First-principles data

- Ga4TeSeS2, nanosheet: LDA average electron effective mass 0.21 m0
- cubic perovskite LaNiO3, external pressure of 2 GPa: PBE V/N 11.2 Å³ per atom [experimental value: LaNiO3 (R-3c) at ambient pressure: volume = 11.25 Å³/atom (diffraction)]
- GdCo2GeSi (I4mm): MACE-MPA-0 (machine-learned potential) arithmetic mean of the Voigt and Reuss shear moduli 74.86 GPa, VRH Young's modulus 188.2 GPa, single-crystal elastic constant C11 217.4 GPa, single-crystal elastic constant C12 74.53 GPa, single-crystal elastic constant C13 96.10 GPa, single-crystal elastic constant C33 193.1 GPa
- epsilon-bismuth oxide: HSE06@PBE calculated bandgap 3.32 eV [experimental value: Bi2O3 (phase not stated): band gap = 2.8 eV (n-type electrode)]
- intermetallic Sr2Fe3Au6 (R-3c): PBE magnetization M 0.00 μB per atom
- cesium gold selenide CsAu3Se2 (P-3m1): GW (G₀W₀@PBE) calculated minimum vertical band gap 2.459 eV
- Ge2NBr, sheet: PBE valence band maximum below the vacuum level 4.85 eV
- titanium chromium sulfide Ti3Cr3S (Cm), +0.8% (010) biaxial strain: PET-MAD-S 1.6 (machine-learned potential) ΔE vs. the undeformed cell 1.185 meV atom⁻¹, mean biaxial stress (tension positive) 1.712 GPa